Relaxed structures from a DFT study of interstitial Si in Ga2O3 (C2/m)

They can include metastable forms, forms that only their symmetry keeps from distorting, and reference structures, such as a clean host or a free molecule. Many lattices were held, and may come from another functional.

A supercell with the defect (36 Ga, 54 O and 1 Si atoms, charge +4), relaxed in r2SCAN:
91
Lattice="0 9.1397 0 7.5287 4.5699 -5.651 -10.8849 0 -5.6579" pbc="T T T"
Ga -3.331 4.57 -10.694
O -3.774 6.132 -9.861
O -3.672 9.141 -9.859
O -3.774 12.149 -9.859
Ga -2.677 7.598 -9.647
Ga -2.677 10.684 -9.647
O -6.008 4.574 -9.118
Si -0.871 4.574 -9.13
O -6.036 7.668 -9.121
O 0.219 9.143 -9.123
O -6.036 10.619 -9.121
O 0.077 5.928 -8.997
O 0.077 12.36 -8.999
O -1.996 4.573 -7.955
O -2.258 7.63 -7.856
O -2.256 10.656 -7.856
Ga -5.372 7.529 -7.465
Ga -5.374 10.759 -7.464
Ga -5.462 4.574 -7.373
Ga 0.719 9.143 -7.346
Ga 0.759 6.102 -7.214
Ga 0.759 12.185 -7.215
O 1.723 7.621 -7.083
O 1.723 10.666 -7.084
O -4.419 3.097 -7.037
O 1.729 4.574 -7.019
O -4.418 6.051 -7.039
Ga -8.669 1.588 -6.765
Ga -8.668 7.561 -6.763
O -4.643 9.144 -6.82
Ga -2.523 3.037 -6.69
Ga -8.683 4.575 -6.724
Ga 3.602 4.572 -6.673
Ga -2.522 6.109 -6.69
Ga 3.63 7.646 -6.719
Ga -2.499 9.143 -6.678
Ga 3.629 10.638 -6.718
O -6.742 1.575 -6.056
O -6.74 7.568 -6.055
O -0.638 3.052 -5.998
O -6.789 4.573 -6.027
O -0.638 6.094 -5.997
O 5.49 7.636 -5.998
O -0.613 9.143 -6.05
O 5.49 10.648 -5.997
O 5.662 4.572 -5.947
O -8.827 2.985 -5.286
O -2.715 4.574 -5.337
O 3.416 6.078 -5.318
O -8.827 6.161 -5.287
O -2.687 7.609 -5.321
Ga -6.078 9.141 -5.338
O 3.425 9.143 -5.329
O -2.687 10.679 -5.322
O 3.415 12.21 -5.318
O -8.96 9.143 -5.04
Ga -0.761 7.605 -4.665
Ga 5.334 9.142 -4.668
Ga -0.761 10.686 -4.665
Ga -6.946 3.077 -4.646
Ga -6.946 6.068 -4.646
Ga 5.214 6.15 -4.577
Ga 5.213 12.136 -4.576
Ga -0.838 4.576 -4.541
O 1.076 4.575 -4.282
O -5.062 2.984 -4.247
O -5.061 6.157 -4.248
O 1.121 7.64 -4.228
O 1.121 10.648 -4.231
Ga 2.078 3.064 -4.003
Ga -4.098 4.571 -4.029
Ga 2.08 6.086 -4.002
O -4.864 9.14 -4.038
Ga 2.157 9.144 -3.961
Ga -3.874 1.582 -3.901
Ga -3.873 7.559 -3.9
O -1.247 9.146 -3.583
O -1.144 3.015 -3.422
O -1.146 6.136 -3.421
O -3.564 4.572 -2.266
O 2.554 3.066 -2.22
O 2.556 6.083 -2.219
O -3.435 1.515 -2.139
O -3.436 7.626 -2.139
O 2.545 9.144 -2.113
Ga -0.816 9.145 -1.875
Ga -0.694 3.037 -1.637
Ga -0.695 6.113 -1.637
O 0.298 4.575 -1.327
O 0.264 1.431 -1.244
O 0.264 7.72 -1.242

A supercell with the defect (64 Ga, 96 O and 1 Si atoms, charge +4), relaxed in r2SCAN:
161
Lattice="0 -12.1863 0 10.8849 0 5.6579 -2.7817 -6.0931 11.3065" pbc="T T T"
Ga 0.003 -12.19 0.61
O -0.286 -7.626 1.395
O -0.286 -4.563 1.396
Ga 0.681 -9.168 1.672
Ga 0.703 -6.095 1.664
Ga 0.682 -3.022 1.672
Si 2.486 -12.186 2.174
O 3.567 -7.649 2.191
O 3.567 -4.538 2.192
O 3.451 -10.847 2.31
O 3.451 -1.339 2.31
O 1.353 -12.186 3.335
O 1.197 -9.161 3.431
O 1.196 -6.093 3.435
O 1.197 -3.026 3.432
Ga 4.058 -7.616 3.967
Ga 4.057 -4.571 3.967
Ga 4.117 -10.657 4.1
Ga 4.117 -1.529 4.099
O 5.079 -9.137 4.238
O 5.079 -3.05 4.239
O 5.096 -12.186 4.311
O 5.042 -6.093 4.264
Ga 0.808 -13.73 4.601
Ga 0.808 -10.641 4.602
Ga 6.983 -9.106 4.643
Ga 0.833 -7.618 4.579
Ga 6.962 -6.094 4.599
Ga 0.832 -4.568 4.579
Ga 6.983 -3.082 4.643
Ga 6.974 -12.188 4.703
O 2.709 -13.7 5.299
O 2.709 -10.672 5.299
O 2.721 -7.63 5.267
O 8.848 -6.093 5.313
O 2.721 -4.556 5.267
O 9.002 -12.186 5.372
O 8.838 -9.115 5.355
O 8.838 -3.072 5.356
O 0.643 -12.186 5.928
O 6.773 -10.675 6.049
O 0.652 -9.147 5.987
O 6.777 -7.607 6.012
O 0.666 -6.093 6.001
O 6.777 -4.581 6.013
O 0.652 -3.039 5.987
O 6.773 -1.513 6.049
Ga 2.556 -6.093 6.611
Ga 2.52 -12.186 6.71
Ga 2.538 -9.155 6.659
Ga 8.684 -7.595 6.72
Ga 8.684 -4.594 6.72
Ga 2.538 -3.031 6.659
Ga 8.561 -10.582 6.838
Ga 8.559 -1.609 6.839
O -1.687 -13.714 7.016
O 4.43 -12.187 7.038
O -1.687 -10.657 7.016
O 4.442 -9.142 7.027
O 4.441 -3.045 7.027
O 10.468 -10.629 7.105
O -1.663 -7.594 7.115
O 4.422 -6.094 7.072
O -1.663 -4.591 7.114
O 10.466 -1.562 7.107
Ga -0.682 -15.224 7.29
Ga -0.696 -12.186 7.271
Ga -0.682 -9.147 7.291
Ga 5.446 -7.615 7.313
Ga -0.621 -6.093 7.346
Ga 5.446 -4.573 7.313
Ga 5.418 -13.705 7.368
Ga 5.418 -10.669 7.368
O 2.144 -7.613 7.793
O 2.144 -4.573 7.793
O 2.154 -13.713 7.851
O 8.249 -12.188 7.892
O 2.154 -10.66 7.851
O 8.234 -9.066 7.934
O 8.313 -6.094 7.88
O 8.232 -3.124 7.934
O -0.221 -15.218 9.082
O 5.921 -13.707 9.129
O -0.215 -12.186 9.057
O 5.921 -10.665 9.129
O -0.222 -9.153 9.083
O 5.771 -7.595 9.127
O 5.77 -4.591 9.126
O -0.225 -6.093 9.199
Ga 2.722 -7.718 9.479
Ga 2.723 -4.468 9.479
Ga 2.637 -13.677 9.622
Ga 2.637 -10.695 9.622
Ga 8.839 -6.094 9.635
Ga 8.769 -12.187 9.661
Ga 8.815 -9.14 9.675
Ga 8.816 -3.047 9.675
O 9.806 -13.694 9.906
O 3.651 -12.186 9.942
O 9.806 -10.68 9.906
O 3.644 -15.182 9.96
O 3.644 -9.19 9.96
O 9.81 -7.622 9.968
O 9.81 -4.566 9.967
O 3.43 -6.093 10.138
Ga -0.575 -16.687 10.204
Ga -0.581 -13.682 10.224
Ga -0.581 -10.692 10.223
Ga -0.575 -7.685 10.206
Ga 5.568 -15.217 10.28
Ga 5.567 -12.186 10.296
Ga 5.568 -9.156 10.28
Ga 5.589 -6.093 10.303
O 1.36 -16.712 10.905
O 1.297 -13.722 10.938
O 1.296 -10.65 10.938
O 1.36 -7.662 10.905
O 7.481 -6.093 10.925
O 7.466 -15.237 10.971
O 7.444 -12.186 10.986
O 7.466 -9.135 10.971
O -0.742 -12.187 11.645
Ga 2.038 -6.094 11.619
O -0.726 -15.328 11.676
O 5.387 -13.728 11.702
O 5.387 -10.644 11.702
O -0.726 -9.046 11.677
O 5.407 -7.628 11.661
O 5.407 -4.559 11.661
O -0.869 -6.094 11.926
Ga 1.158 -15.198 12.309
Ga 1.157 -9.176 12.309
Ga 7.345 -7.639 12.296
Ga 7.345 -4.546 12.296
Ga 7.274 -13.707 12.405
Ga 1.125 -12.187 12.352
Ga 7.275 -10.664 12.405
O 3.04 -15.305 12.747
O 3.027 -12.187 12.679
O 3.039 -9.07 12.748
O 3.246 -6.094 12.932
Ga 4.018 -13.715 12.98
Ga 4.018 -10.659 12.98
Ga 4.233 -16.696 13.092
Ga 4.232 -7.679 13.091
O 6.851 -6.093 13.386
O 6.96 -15.278 13.555
O 6.944 -12.185 13.554
O 6.961 -9.093 13.556
O 4.529 -13.714 14.746
O 4.529 -10.659 14.746
O 4.658 -16.765 14.861
O 4.657 -7.61 14.861
Ga 7.258 -6.091 15.099
Ga 7.383 -15.252 15.348
Ga 7.414 -12.185 15.326
Ga 7.384 -9.118 15.349
O 8.402 -13.733 15.609
O 8.402 -10.637 15.61
O 8.355 -16.861 15.724
O 8.355 -7.508 15.727

A supercell with the defect (36 Ga, 54 O and 1 Si atoms, charge +4), relaxed in HSE06:
91
Lattice="0 9.1259 0 7.529 4.563 -5.6313 -10.8985 0 -5.6559" pbc="T T T"
Ga -3.349 4.563 -10.614
O -3.793 6.136 -9.842
O -3.68 9.125 -9.843
O -3.792 12.115 -9.842
Ga -2.693 7.588 -9.618
Ga -2.692 10.663 -9.618
O -5.995 4.563 -9.089
Si -0.885 4.564 -9.088
O -6.031 7.651 -9.094
O 0.224 9.126 -9.088
O -6.031 10.601 -9.094
O 0.06 5.912 -8.953
O 0.06 12.342 -8.955
O -2.017 4.563 -7.923
O -2.293 7.617 -7.827
O -2.29 10.635 -7.827
Ga -5.376 7.515 -7.445
Ga -5.378 10.737 -7.444
Ga -5.465 4.563 -7.348
Ga 0.714 9.126 -7.313
Ga 0.746 6.089 -7.179
Ga 0.745 12.164 -7.18
O -4.434 3.086 -7.014
O 1.708 4.563 -6.984
O -4.434 6.04 -7.014
O 1.704 7.604 -7.048
O 1.704 10.649 -7.049
Ga -8.688 1.585 -6.754
Ga -8.688 7.539 -6.754
O -4.665 9.127 -6.804
Ga -2.538 3.024 -6.657
Ga -8.702 4.562 -6.716
Ga -2.538 6.101 -6.657
Ga 3.615 7.632 -6.693
Ga -2.5 9.126 -6.652
Ga 3.615 10.618 -6.693
Ga 3.581 4.562 -6.649
O -6.759 1.565 -6.043
O -0.654 3.039 -5.973
O -6.806 4.562 -6.02
O -0.654 6.086 -5.973
O -6.757 7.557 -6.043
O 5.478 7.625 -5.98
O -0.624 9.125 -6.029
O 5.478 10.626 -5.98
O 5.674 4.562 -5.919
O -8.837 2.976 -5.264
O -2.73 4.562 -5.306
O -8.837 6.148 -5.265
O 3.413 6.058 -5.283
O -2.699 7.596 -5.285
Ga -6.103 9.124 -5.332
O 3.418 9.126 -5.294
O -2.699 10.654 -5.286
O 3.413 12.194 -5.282
O -8.988 9.126 -5.008
Ga -6.961 3.075 -4.635
Ga -6.96 6.049 -4.637
Ga 5.208 6.138 -4.553
Ga -0.77 7.588 -4.63
Ga 5.332 9.126 -4.643
Ga -0.77 10.665 -4.631
Ga 5.208 12.114 -4.553
Ga -0.847 4.563 -4.512
O 1.071 4.562 -4.262
O -5.078 2.979 -4.238
O -5.078 6.143 -4.238
O 1.118 7.62 -4.213
O 1.118 10.63 -4.215
Ga 2.066 3.055 -3.985
Ga -4.119 4.561 -4.015
Ga 2.067 6.07 -3.985
O -4.888 9.124 -4.044
Ga -3.904 1.574 -3.889
Ga -3.904 7.548 -3.889
Ga 2.14 9.125 -3.944
O -1.222 9.127 -3.546
O -1.138 3.009 -3.396
O -1.139 6.117 -3.396
O -3.6 4.562 -2.256
O 2.537 3.057 -2.207
O 2.539 6.067 -2.207
O -3.478 1.511 -2.132
O -3.479 7.612 -2.132
O 2.522 9.125 -2.097
Ga -0.786 9.126 -1.845
Ga -0.695 3.03 -1.617
Ga -0.696 6.095 -1.617
O 0.294 4.563 -1.311
O 0.267 1.437 -1.233
O 0.267 7.689 -1.234

A supercell with the defect (36 Ga, 54 O and 1 Si atoms, charge +4), relaxed in PBEsol:
91
Lattice="0 9.148 0 7.5225 4.574 -5.6366 -10.8866 0 -5.6577" pbc="T T T"
Ga -3.343 4.574 -10.654
O -3.789 6.135 -9.824
O -3.682 9.148 -9.829
O -3.788 12.16 -9.824
Ga -2.691 7.602 -9.626
Ga -2.691 10.694 -9.626
O -6.027 4.576 -9.098
Si -0.88 4.576 -9.107
O -6.056 7.674 -9.099
O 0.2 9.148 -9.098
O -6.055 10.625 -9.098
O 0.07 5.939 -8.973
O 0.072 12.363 -8.977
O -2.016 4.574 -7.931
O -2.265 7.631 -7.836
O -2.261 10.663 -7.836
Ga -5.372 7.536 -7.451
Ga -5.469 4.574 -7.358
Ga -5.375 10.761 -7.449
Ga 0.711 9.149 -7.325
Ga 0.751 6.104 -7.187
Ga 0.751 12.195 -7.19
O 1.71 7.626 -7.058
O 1.71 10.673 -7.059
O -4.432 3.096 -7.015
O 1.717 4.575 -6.993
O -4.432 6.053 -7.015
Ga -8.674 1.581 -6.754
Ga -8.674 7.563 -6.756
O -4.647 9.149 -6.8
Ga -2.534 3.035 -6.67
Ga -8.692 4.572 -6.714
Ga 3.592 4.572 -6.652
Ga -2.535 6.112 -6.669
Ga 3.618 7.649 -6.698
Ga -2.507 9.148 -6.665
Ga 3.618 10.644 -6.698
O -6.749 1.571 -6.039
O -0.649 3.052 -5.976
O -6.798 4.572 -6.012
O -0.649 6.094 -5.975
O -6.745 7.572 -6.04
O 5.479 7.64 -5.972
O -0.622 9.146 -6.029
O 5.48 10.654 -5.971
O 5.65 4.572 -5.923
O -8.833 2.983 -5.275
O -2.727 4.574 -5.318
O 3.403 6.081 -5.297
O -8.834 6.165 -5.276
O -2.696 7.612 -5.304
Ga -6.094 9.145 -5.313
O 3.414 9.148 -5.307
O -2.697 10.684 -5.305
O 3.403 12.217 -5.296
O -8.966 9.15 -5.041
Ga -6.952 3.077 -4.631
Ga -6.951 6.068 -4.634
Ga 5.201 6.154 -4.551
Ga -0.77 7.607 -4.642
Ga 5.325 9.149 -4.643
Ga -0.77 10.69 -4.643
Ga 5.201 12.144 -4.551
Ga -0.849 4.575 -4.518
O 1.066 4.573 -4.26
O -5.068 2.984 -4.229
O -5.068 6.158 -4.23
O 1.111 7.64 -4.203
O 1.111 10.652 -4.206
Ga 2.065 3.061 -3.982
Ga -4.11 4.571 -4.012
Ga 2.066 6.084 -3.982
O -4.879 9.145 -4.012
Ga -3.885 1.579 -3.887
Ga -3.885 7.563 -3.887
Ga 2.144 9.147 -3.943
O -1.265 9.15 -3.564
O -1.16 3.013 -3.404
O -1.162 6.136 -3.404
O -3.564 4.572 -2.253
O 2.555 3.062 -2.203
O 2.559 6.081 -2.204
O -3.434 1.514 -2.128
O -3.434 7.629 -2.128
O 2.546 9.146 -2.1
Ga -0.812 9.148 -1.861
Ga -0.698 3.034 -1.624
Ga -0.698 6.114 -1.624
O 0.291 4.574 -1.311
O 0.259 1.43 -1.226
O 0.259 7.718 -1.228
